First-principles data

| Crystal | Space group | Case | Functional | Volume [Å³/atom] | measured |
|---|---|---|---|---|---|
| NbTiRu2O8 | P2/m | - | DFT-PBEsol | 10.7 | - |
| MoSi2 | Fm-3m | - | DFT-PBE | 16.8 | MoSi2 (I4/mmm): volume 13.42 Å³/atom (diffraction) |
| NiB | Cmcm | under uniaxial strain of +1.5% in the [001] direction | DFT-PBEsol | 7.9 | unstrained NiB (Cmcm): volume 8.02 Å³/atom (diffraction) |
| Te-I | - | - | r2SCAN+D3(BJ) | 33.9 | volume 33.77 Å³/atom (diffraction) |
| In3GaTe2Se2 | P3m1 | under uniaxial strain of +1% in the [1-100] direction | PBE+D3(BJ) | 30.9 | - |
| RuCoIrPtSi8 | Pmm2 | (001) in-plane biaxial strain of -2.4% | DFT-PBE | 14.7 | - |
| β-Si3N4 | - | under uniaxial strain of -1% in the [0001] direction | DFT (LDA) | 10.2 | unstrained Si3N4 (P63/m): volume 10.40 Å³/atom (295 K, diffraction) |
| Na2TaNbO6 | R3 | - | MACE-MPA-0 (machine-learned potential) | 12.4 | - |
| Cd5S4Se | R3m | at 4 GPa | DFT-PBE | 25.1 | - |
| SnSi2O6 | C2 | under uniaxial strain of -2% in the [100] direction | DFT (LDA) | 13.3 | - |
| SnGeSi2O8 | Cmmm | (001) in-plane biaxial strain of -0.8% | DFT-PBE | 9.5 | - |
| cubic perovskite CsPbI3 | - | - | DFT-PBE | 53.4 | CsPbI3 (Pnma): volume 47.46 Å³/atom (295 K, diffraction) |
| InTe | P6_3/mmc | - | DFT (LDA) | 34.5 | InTe (Fm-3m): volume 29.22 Å³/atom (diffraction) |
| Fe9CoPtPd | Pm | - | DFT-PBEsol | 12.0 | - |
| CoPt3GeSi3 | Pm | under uniaxial strain of +0.75% in the [100] direction | DFT-PBE | 14.8 | - |
| InCu | P4/mmm | - | PET-OMAD-S (machine-learned potential) | 16.7 | - |
| In2Ga2PSb3 | R3m | - | PET-OMAD-S (machine-learned potential) | 29.2 | - |
| Ta2Nb4AsP5 | Imm2 | under uniaxial strain of +2% in the [001] direction | DFT-PBEsol | 15.9 | - |
| Hf3Cu4Ge2 | P-62m | under uniaxial strain of +1.2% in the [11-20] direction | DFT-PBE | 15.8 | - |
| Ti6GaPb | P-6m2 | - | DFT-r2SCAN | 17.4 | - |
| Fe2PtNi | Cmmm | - | EAM (force field) | 11.8 | - |
| CdZnTe2 | P3m1 | - | DFT-PBEsol | 31.1 | - |
| SnSi4C5 | I-4m2 | at 10 GPa | PET-OMat-S (machine-learned potential) | 11.0 | - |
| CPb3 | Pm | - | DFT-PBEsol | 28.4 | - |